Calculated properties

crystal; space group; functional; resistivity at 300 K (a) [μΩ cm]; resistivity at 300 K (c) [μΩ cm]; measured
zirconium carbosulfide MAX phase; -; r2SCAN; 13; 27; resistivity 176 μΩ cm (211 MAX phase, hexagonal, ceramic, 99.2% dense, 293.15 K, four-probe)
Y2BiSb; R-3m; r2SCAN; 26; 26; -
TiAl3-type TaNi3; -; PBEsol+SOC; 8.7; 13; -